Simulation summary

crystal & space group & case & experiment & method & remark & calculated band gap [eV] \\
\hline
La3 Pb7(100) slab & Cmmm & 9.5 Å film & - & DFT (PBEsol) & - & 0.00 \\
ordered W$_{0.5}$Mo$_{0.5}$S$_{2}$ & Pm & two-dimensional structure, 1 layer & W0.5Mo0.5S2 (alloy, P63/mmc): optical gap 1.87 eV (1 layer, reflectance contrast at room temperature) & HSE06@PBE & - & 2.35 \\
ordered GaAs$_{0.6}$Sb$_{0.4}$ & C2 & - & GaAs0.6Sb0.4 (alloy, F-43m): band gap 0.95 eV (298 K, E0 transition; flash-evaporated films and bulk samples, optical measurement) & DFT (PBE) & - & 0.00 \\
Bi2 Ge1 Te4 & R-3m & two-dimensional structure, 1 layer & bulk Bi2 Ge1 Te4 (R-3m): band gap 0.2 eV & HSE06 hybrid DFT & - & 1.40 \\
Bi1 Sb1 Te3 & R3m & - & - & DFT-LDA & doubtful: the gap is so narrow that the bands may be crossed or inverted & 0.02 \\
ordered Ge$_{0.5}$Si$_{0.5}$O$_{2}$(100) slab & Pmn2$_{1}$ & 7.0 Å film & - & PBE+D3(BJ) & - & 1.03 \\
bismuth telluride (Bi$_{2}$Te$_{3}$) & R-3m & two-dimensional structure, 1 layer & Bi2Te3 (rhombohedral tetradymite, R-3m): band gap 0.14 eV (film, 10 layers, 300 K, ARPES) & DFT (PBE) & - & 1.12 \\
La2Co2O3Se2 & I4/mmm & - & optical gap 1.4 eV (powder, absorption onset) & DFT (PBEsol) & not the ground state & 0.00 \\
2H-niobium disulfide & - & two-dimensional structure, 1 layer & bulk NbS2 (2H, P63/mmc): band gap 0 eV (a metal, no gap) & rev-vdW-DF2 & - & 0.00 \\
Ag1 Al1 Co1(100) slab & I4mm & 8.7 Å film & - & DFT (PBE) & - & 0.00 \\
Ge1 Sb1 Zr1 & P4/nmm & - & - & WC & - & 0.00 \\
Al5P2As3 & I-4m2 & (100) surface, 5.9 Å film & - & DFT (PBEsol) & - & 0.23 \\
ZnSiP2 & R3m & (11-20) surface, 5.7 Å film & ZnSiP2 (chalcopyrite, I-42d): band gap 2.1 eV (earlier experiments on single crystals) & DFT (PBE) & - & 0.00 \\
Al1 N7 Sc4 Y2 & Imm2 & - & - & revPBE & - & 0.23 \\
Ca1 Cd2 La1 & Fm-3m & - & - & DFT (PBE) & - & 0.00 \\
silicon (Si) & - & (111) facet, 15.7 Å film, hydrogen-capped & bulk Si (cubic, Fd-3m): band gap 1.11 eV & DFT (PBEsol) & - & 0.77 \\
Mo1 N2 Nb1 & P-6m2 & - & - & revPBE & - & 0.00 \\
cristobalite-type germania & P4$_{1}$2$_{1}$2 & - & GeO2 (rutile, P42/mnm): band gap 4.68 eV (10 K, optical absorption) & HSE03 & - & 4.83 \\
SrCaBr3Cl & R3m & - & - & HSE06@PBE & - & 5.41 \\
ordered MoS$_{0.25}$Se$_{1.75}$ & Cm & two-dimensional structure, 1 layer & - & r2SCAN+D3(BJ) & - & 1.59 \\
Nb4As3P & Cm & (010) surface, 5.1 Å film & - & WC & - & 0.00 \\
Pt2 Sn3(0001) slab & P6$_{3}$/mmc & 6.5 Å film & - & DFT (PBE) & - & 0.00 \\
Mn2 P1 Sb1 Se6 & R3 & two-dimensional structure, 1 layer & - & r2SCAN meta-GGA & - & 0.00 \\
Al1 As3 I3 Li3 Sc2 & P31m & - & - & DFT (PBE) & - & 1.13 \\